At the r²SCAN+rVV10 level, ScSr2GeSe5 (space group Cmc21, orthorhombic) shows a volume of 26.1 Å³ per atom.

At the DFT-r2SCAN level, Np3PaRb2O12 (space group P1, triclinic) shows a volume of 19.8 Å³ per atom.

According to r²SCAN+rVV10, strontium chlorite (space group Ccce, orthorhombic) has a volume of 15.4 Å³ per atom. In the lab, Sr(ClO2)2 (Ccce) shows a volume of 16.28 Å³/atom (293 K, diffraction).

According to DFT-r2SCAN, ZnCo (space group Pmma, orthorhombic) has a volume of 12.0 Å³ per atom.

At the r²SCAN+rVV10 level, Ta3I7 (space group Cmce, orthorhombic) shows a volume of 34.7 Å³ per atom. In experiments on it, the volume is 34.08 Å³/atom (diffraction).

At the DFT-r2SCAN level, Cr3K2As3 (space group Amm2, orthorhombic) shows a volume of 24.0 Å³ per atom.

According to DFT-r2SCAN, Cu2Pt3Cr (space group Cmmm, orthorhombic) has a volume of 13.7 Å³ per atom.

At the r²SCAN+rVV10 level, C12H12Na2O14Rb2 (space group P-1, triclinic) shows a volume of 10.7 Å³ per atom. Experimentally, it has a volume of 11.22 Å³/atom (300 K, diffraction).

At the DFT-r2SCAN level, AlIr5Nb4 (space group P4/mmm, tetragonal) shows a volume of 15.4 Å³ per atom.

According to DFT-r2SCAN, Mg3PtAl3Si2 (space group P-62m) has a volume of 17.1 Å³ per atom.

At the DFT-r2SCAN level, Rh6YP4 (space group P-6m2, hexagonal) shows a volume of 14.2 Å³ per atom.

At the DFT-r2SCAN level, La4Si3 (space group I-43d, cubic) shows a volume of 29.2 Å³ per atom.